Simulation summary

With r2SCAN+rVV10, we obtain for AgCd2InS4 (space group Pmn21) a density of 4.85 g/cm³, an energy above competing phases of 4 meV/atom and a cohesive energy of 3.27 eV/atom.
Calculations on Cu2InGaTe4 (space group I-4) with r2SCAN meta-GGA yield a shear modulus of 25 GPa and a Young's modulus of 64 GPa.
With r2SCAN meta-GGA, we obtain for Cr23C6-type Fe₂₃B₆ (space group Fm3̄m) a largest atomic moment of 3.08 μB, a magnetisation of 2.21 T, a size of the spin polarisation at Fermi level of 40 % and a lead of parallel spins over the best other order of 51 meV per magnetic atom. Experimentally, it has a saturation magnetisation of 1.7 T (298 K).
Calculations on Tb2FeSi2 (space group C2/m) with r2SCAN meta-GGA yield a density of 7.30 g/cm³, an energy above competing phases of 28 meV/atom and a states at Fermi level of 0.45 per eV per atom.
With r2SCAN meta-GGA, we obtain for trigonal Ti₂Ta₃Mo₄ (space group P3̄m1) a volume of 16.5 Å³ per atom.
With r2SCANh, we obtain for triclinic PbMg₈Cd₁₅S₂₄ (space group P1) a volume of 24.7 Å³ per atom.
Calculations on Li2Cr3SbO8 (space group P63mc) with r2SCAN+U yield a magnetic moment of 0.00 μB per atom.
Calculations on Zr7W(P2O7)8 (space group P-1) with PBE0 yield a formation energy of -2.71 eV per atom.
With r2SCAN meta-GGA, we obtain for the (10-1) surface of LaAuZnP2 (space group Cm) a surface energy of 0.56 J/m².
Calculations on Na4TiO4 (space group P-1) with HSE06 hybrid DFT yield a volume of 14.0 Å³ per atom.
With r2SCANh, we obtain for tetragonal Zn₃₂O₁₆TeSe₁₅ (space group I4̄) a calculated band gap with spin-orbit coupling of 1.61 eV, a density of 5.76 g/cm³ and an energy above competing phases of 115 meV/atom.
Calculations on rhombohedral Rh₁₀GeAs₄ (space group R3̄m) with r2SCAN meta-GGA yield a shear modulus of 73 GPa and a Young's modulus of 196 GPa.
With r2SCAN meta-GGA, we obtain for orthorhombic CaPd₄Au₃ (space group Pmma) (remark: −0.42 eV and −0.96 eV on other faces) an adsorption energy of OH by r2SCAN of -0.73 eV.
Calculations on hexagonal ScHfN₂ (space group P6₃/mmc) with r2SCAN meta-GGA yield a calculated band gap of 0.00 eV.
Calculations on rhombohedral Y₃IrO₆ (space group R3̄) with HSE06 hybrid DFT yield a magnetic moment of 0.00 μB per atom.
Calculations on trigonal MgBe₂N₂ (space group P3̄m1) with r2SCAN meta-GGA yield a magnetic moment of 0.00 μB per atom.
With r2SCAN meta-GGA, we obtain for a (0 1 0)-oriented surface of orthorhombic CaAlO(BO₃) (space group Ccc2) an ionization energy of 6.52 eV.
With r2SCAN meta-GGA, we obtain for monoclinic CaAsI (space group P2₁/m) a bulk modulus of 20 GPa.
With r2SCAN+rVV10, we obtain for monoclinic FeNbSe₃ (space group P2₁/m) a volume of 21.9 Å³ per atom.
Calculations on monoclinic Li₃Sc(BO₃)₂ (space group P2₁/c) with SCAN yield a density of 2.67 g/cm³.
Calculations on Na3Fe5O9 (space group C2/c) with HSE06 hybrid DFT yield a calculated band gap of 3.68 eV.
Calculations on orthorhombic Hf₃Re (0 1 1) (space group Immm) with r2SCAN meta-GGA yield a surface energy of 2.15 J/m².
Calculations on tetragonal TlInSe₂ (space group I4/mcm) with r2SCAN+rVV10 yield a volume of 27.9 Å³ per atom. In the lab, it shows a volume of 27.77 Å³/atom (diffraction).
With r2SCANh, we obtain for triclinic Ag₈Ge₄TeSe₄S₇ (space group P1) a magnetic moment of 0.00 μB per atom.
Calculations on tetragonal BaPbBr₂F₂ (space group P4mm) with HSE06 hybrid DFT yield a formation energy of -2.50 eV per atom.
With r2SCAN meta-GGA, we obtain for cubic Bi₃ScO₆ (space group Ia3̄) a volume of 15.8 Å³ per atom.
With r2SCAN meta-GGA, we obtain for NiAl2O4 (space group Fd-3m) a magnetic moment of 0.00 μB per atom.
With PBE0, we obtain for tetragonal NaAg₇Au₈F₃₂ (space group I422) a calculated band gap of 4.25 eV.
Calculations on MnCr2S4 (space group C2/m) with r2SCAN+rVV10 yield a magnetic moment of 0.00 μB per atom. Experimentally, MnCr2S4 (spinel, Fd-3m) has a saturation moment per atom of 0.171 μB (canted Yafet-Kittel spin structure).
Calculations on BaCu2SnS4 (space group P3121) with r2SCAN+rVV10 yield a volume of 22.8 Å³ per atom.
With r2SCAN+rVV10, we obtain for scheelite-type PbMoO₄ a shear modulus of 28 GPa and a Young's modulus of 75 GPa. As measured, PbMoO4 (I41/a) has a shear modulus of 24.45 GPa (298 K, Hill average from single-crystal elastic constants, ultrasonic pulse) and a Young's modulus of 66 GPa.
Calculations on rhombohedral CaSiH (space group R3̄m) with r2SCAN meta-GGA yield a shear modulus of 45 GPa and a Young's modulus of 107 GPa.